According to DFT-LDA, CsLiCl2 (P4/nmm) has a calculated minimum direct band gap of 5.427 eV.
At the DFT (PBEsol) level, InGa3PSb3 (P3m1) (+1% uniaxial strain along [0001]) shows a lowest Γ-point phonon frequency excluding acoustic modes (imaginary reported as negative) of 29.51 cm⁻¹.
At the DFT (r2SCAN) level, PdNi2Ge4 (R-3m) shows a ρ_calc of 8.034 g cm⁻³, a mean nearest-neighbour (NN) spacing of 2.428 Å, a unit cell dimension a of 3.809 Å, a unit-cell parameter c of 25.38 Å and an average of the 8 shortest interatomic distances from the Pd site of 2.607 Å.
At the SCAN+rVV10 level, Ca2TiPtO6 (I4/m) shows a formation energy from the elements of -2.71 eV per atom.
According to hybrid DFT (HSE06), MgZn3O4 (I-42m) has a calculated minimum direct band gap of 3.053 eV. In the lab, MgZn3O4 (alloy, P63mc) shows a band gap of 3.83 eV (film, optical absorption).
According to DFT (r2SCAN), Sc6BiSb3Te2 (C2) has an average volume per atom of 25.7 Å³ per atom.
At the DFT (r2SCAN) level, Cu2ZnGeTe4 (I-4) (-0.5% biaxial strain in the (110) plane) shows an average volume per atom of 27.0 Å³ per atom.
At the BEEF-vdW level, NiCu2Zn3 (P4/mmm) shows a formation energy from the elements of -0.13 eV per atom.
According to DFT (r2SCAN), ε-tantalum nitride (P-62m) has a density of states within about 0.4 eV of the Fermi energy of 0.102 states/eV per atom.
According to DFT (r2SCAN), KIn4I5 (I4/m) has an effective mass of electrons of 0.36 m₀.
According to PET-OMAD-S (machine-learned potential), Sc6ZnHg2Al3 (Cmmm) has an average volume per atom of 19.4 Å³ per atom.
At the hybrid DFT (HSE06) level, KAg2BiCl6 (R-3) shows a calculated band gap of 4.50 eV.
According to hybrid DFT (HSE06), V3InC2 (P6_3/mmc) has an average volume per atom of 11.5 Å³ per atom.
According to DFT (PBEsol), BeMn4Se2Te3 (Cm) (remark: not the ground state) has a density of states within about 0.2 eV of the Fermi energy of 0.412 states/eV per atom, a spin polarization near the Fermi level of -63.29 % and a highest spin magnetic moment among all atomic sites of 4.354 μ_B.
At the mBEEF level, Rh7Ga (Fm-3m) shows a density of states within about 0.2 eV of the Fermi energy of 0.943 states/eV per atom.
At the hybrid DFT (HSE06) level, Cu3PS4 (P-43m) shows a bulk modulus B of 77 GPa.
At the DFT (PBEsol) level, Zr3Mo (Imma) shows a density of states within about 0.4 eV of the Fermi energy of 1.395 states/eV per atom.
According to DFT (PBEsol), CaRh2GeP (I4mm) (remark: without LO-TO splitting) has a highest-frequency Γ mode without LO–TO splitting of 370 cm⁻¹.
According to DFT (r2SCAN), Ta3W6NbMo2 (Immm) has a ρ_calc of 16.28 g cm⁻³, a mean nearest-neighbour (NN) spacing of 2.753 Å, a unit cell dimension a of 4.511 Å, a lattice parameter b of 9.081 Å, a unit-cell parameter c of 9.613 Å and a mean bond length at the Mo site for 8-fold coordination of 2.755 Å.
At the DFT (r2SCAN) level, MgO (P42/mnm) (remark: without LO-TO splitting) shows a highest-frequency Γ mode without LO–TO splitting of 635 cm⁻¹. Measurements on MgO (rocksalt, Fm-3m) find a highest zone-centre phonon of 396 cm⁻¹ (single crystal, 300 K, infrared spectroscopic ellipsometry).
At the DFT-LDA level, LiTaIrAl (F-43m) (+4.5% biaxial strain in the (001) plane) shows an energy relative to the unstrained structure of 47.22 meV atom⁻¹ and an average in-plane stress (σxx + σyy)/2 (tensile > 0) of 11.74 GPa.
According to HSE03, VNbSiGe (Pmm2) has a bulk modulus B of 173 GPa.
According to hybrid DFT (HSE06), HgCd3S3Te (R3m) (remark: doubtful: the gap is so narrow that the bands may be inverted) has a hole effective mass mh* harmonically averaged over directions of 0.160 m₀.
According to r²SCAN+D3(BJ), HfZr4S3Se7 (P3m1) (+2% uniaxial strain along [11-20]) has an average volume per atom of 24.9 Å³ per atom.
According to DFT (r2SCAN), Zn7SeS5Te (Cm) has an effective mass of electrons of 0.17 m₀.
According to DFT (r2SCAN), orthorhombic sodium tetrafluoroborate (at 3 GPa) has an average volume per atom of 10.7 Å³ per atom. Measurements on NaBF4 (Cmcm) at ambient pressure find a volume of 12.11 Å³/atom (diffraction).
According to DFT (PBEsol), BaMgSe2 (R3m) has an elastic stiffness constant C13 of 27.47 GPa, an elastic stiffness constant C33 of 112.3 GPa, an elastic stiffness constant C44 of 27.24 GPa, an isotropic Poisson ratio (VRH) of 0.285, a longitudinal wave speed cL in a polycrystal of 4.048 km/s and a vt (polycrystal) of 2.220 km/s.
According to DFT (r2SCAN), Cd3HgSb4As4 (R3m) (+1.5% biaxial strain in the (0001) plane) has an average volume per atom of 26.1 Å³ per atom.
According to DFT (PBEsol), FeIn (Pm-3m) has a total magnetic moment per atom of 1.00 μ_B/atom.
According to TM, CsKGeCl6 (F-43m) has an effective mass of electrons of 0.51 m₀.
At the DFT (r2SCAN) level, PbMg2CdTeSSe2 (P1) shows a formation energy from the elements of -0.96 eV per atom.
According to DFT (PBEsol), CaFeC (P4/nmm) has a density of states within about 0.4 eV of the Fermi energy of 0.663 states/eV per atom.